DFT results

Pb2HfZrO6 (P4/mmm) by DFT-r2SCAN → average volume per atom 14.2 Å^3/atom
AgGaTe2 (Ama2) by PBE+D3 → average volume per atom 31.2 Å^3/atom; vs experimental value: AgGaTe2 (I-42d): volume = 29.51 Å³/atom (diffraction)
eskolaite (chromic oxide) by PET-OMat-S (machine-learned potential) → average volume per atom 10.3 Å^3/atom; vs experimental value: volume = 9.64 Å³/atom (diffraction)
MnFe4Co2 (Fmm2), +0.8% biaxial strain in the (001) plane by MACE-MPA-0 (machine-learned potential) → average volume per atom 11.7 Å^3/atom
ordered Cd₀.₂Hg₀.₈S (R3m) by Stillinger-Weber (force field) → average volume per atom 25.1 Å^3/atom
Ti₂CN (P4/mmm), +2% equibiaxial strain in (001) by GFN1-xTB (tight binding) → average volume per atom 9.7 Å^3/atom
BiTiO₃ (R3̄c) by DFT-PBEsol → average volume per atom 11.9 Å^3/atom
Cu2ZnSnSe4 (I-42m), +0.5% biaxial strain in the (100) plane by DFT-PBEsol → average volume per atom 22.8 Å^3/atom; vs experimental value: unstrained Cu2ZnSnSe4 (I-42m): volume = 22.93 Å³/atom (diffraction)
ordered Sr₀.₅Ca₀.₅O (P6̄m2), -1% uniaxial deformation along [11̄00] by rigid-ion Morse (force field) → average volume per atom 15.3 Å^3/atom
SnWO₅ (Cc) by DFT-PBEsol → average volume per atom 12.0 Å^3/atom
CsRbAu2O4 (Amm2) by DFT (LDA) (remark: doubtful: it relaxed to a cell whose proportions differ from the given one's by over 8%) → average volume per atom 20.6 Å^3/atom
Hf₂N₂O (Cmc2₁) by DFT-r2SCAN → average volume per atom 20.1 Å^3/atom
ordered SnS₀.₅Se₀.₅ (R3̄m) by rev-vdW-DF2 → average volume per atom 26.9 Å^3/atom
wurtzite indium(III) nitride (P6₃mc) by PW91 → average volume per atom 16.5 Å^3/atom; vs experimental value: volume = 15.39 Å³/atom (diffraction)
Ge11Si (Cm) by PET-OMat-S (machine-learned potential) → average volume per atom 23.6 Å^3/atom
Co₃Pd (R3̄m) by PET-OMat-S (machine-learned potential) → average volume per atom 12.2 Å^3/atom